Cd5STe4 in I-4m2, #119 by DFT (PBEsol) -> V/N 32.1 A^3/atom
SnGe in Pmna, #53, +2% strain applied along the [010] axis by hybrid DFT (HSE06) -> V/N 29.0 A^3/atom
RbKCd2P2 in P-3m1, #164 by BEEF-vdW -> V/N 30.6 A^3/atom
1T-HfSe2, +1.5% (0001) biaxial strain by PET-OMat-S+D3(BJ) (machine-learned potential) -> V/N 24.8 A^3/atom
AlB4N5 in I-4m2, #119, -2% strain applied along the [110] axis by PET-MAD-S 1.6 (machine-learned potential) -> V/N 6.6 A^3/atom
LiAuH2 in R-3m, #166, +3% strain applied along the [0001] axis by DFT (PBEsol) -> V/N 10.2 A^3/atom
chalcopyrite AgAlSe2 in I-42d, #122 by MS-PBEl -> V/N 25.0 A^3/atom; vs experiment: volume 23.83 Å³/atom (diffraction)
chalcopyrite CdSnAs2 in I-42d, +0.8% biaxial strain in the (110) plane by DFT-LDA -> V/N 27.4 A^3/atom
Lu2O2Te in P-3m1, #164, +1% (10-10) biaxial strain by hybrid DFT (HSE06) -> V/N 18.2 A^3/atom
rhombohedral Al4C3 by PET-MAD-S 1.6 (machine-learned potential) -> V/N 11.5 A^3/atom; vs experiment: volume 11.42 Å³/atom (diffraction)
Al3Ga2Sb2As3 in Cm, #8, -1% (001) biaxial strain by HISS -> V/N 24.5 A^3/atom
MgNb2Ni3 in P4/mmm, #123, +0.8% (001) biaxial strain by hybrid DFT (HSE06) -> V/N 13.9 A^3/atom
Sr2Ca4Te5Se in C2/m by DFT (PBEsol) -> V/N 31.7 A^3/atom
ZrNi2Si2 in I4/mmm, #139, -0.75% (110) biaxial strain by DFT (r2SCAN) -> V/N 13.4 A^3/atom; vs experiment: unstrained ZrNi2Si2 (I4/mmm): volume 13.61 Å³/atom (diffraction)
alpha-Ga2O3 in R-3c, #167, +2% (10-10) biaxial strain by DFT (r2SCAN) -> V/N 10.0 A^3/atom; vs experiment: unstrained Ga2O3 (C2/m): volume 10.44 Å³/atom (273 K, diffraction)
CaNiMnGe2 in I-4m2, #119 by DFT-LDA (remark: doubtful: the cells may be in different spin or electronic states, so their differences needn't come from the stated change) -> V/N 15.8 A^3/atom
InGaPAs in R3m, #160, -3% (0001) biaxial strain by CHGNet 0.3.0 (machine-learned potential) -> V/N 24.2 A^3/atom
Y3SbSe2 in Immm, #71 by DFT-LDA -> V/N 24.4 A^3/atom
LaYO3 in P21/m by DFT (r2SCAN) -> V/N 14.9 A^3/atom
Cs5F4I in C2/m by hybrid DFT (HSE06) -> V/N 35.4 A^3/atom
AlB2N3 in Cm, #8, +2% (001) biaxial strain by DFT-LDA -> V/N 8.7 A^3/atom
Zr2CO in Pmma, #51 by BEEF-vdW -> V/N 12.7 A^3/atom
Sr2CrNbO6 in C2/m, #12, 6 GPa by HSE12 (remark: not the ground state) -> V/N 11.7 A^3/atom
SrNiGe3 in I4mm by DFT-LDA -> V/N 18.2 A^3/atom
Cu2ZnSnS2Se2 in Fmm2, #42 by DFT-LDA -> V/N 20.5 A^3/atom
half-Heusler ZrPtPb by MS1 -> V/N 22.2 A^3/atom
Ga3BN4 in Cm by PET-OMAD-S (machine-learned potential) -> V/N 9.9 A^3/atom
TaTiSi2As2 in P4mm, #99 by PET-OMAD-S (machine-learned potential) -> V/N 15.6 A^3/atom
BaZrN2 in P4/nmm, #129 by optB88-vdW -> V/N 18.3 A^3/atom
CoCuPd8 in Cmmm, #65, 3 GPa by DFT (r2SCAN) -> V/N 14.1 A^3/atom
CaNi3ZnAl in P2/m, #10 by hybrid DFT (HSE06) -> V/N 15.0 A^3/atom
ScAgSn in Amm2, #38 by PET-OMat-S (machine-learned potential) -> V/N 21.3 A^3/atom; vs experiment: ScAgSn (P-62m): volume 20.94 Å³/atom (293 K, diffraction)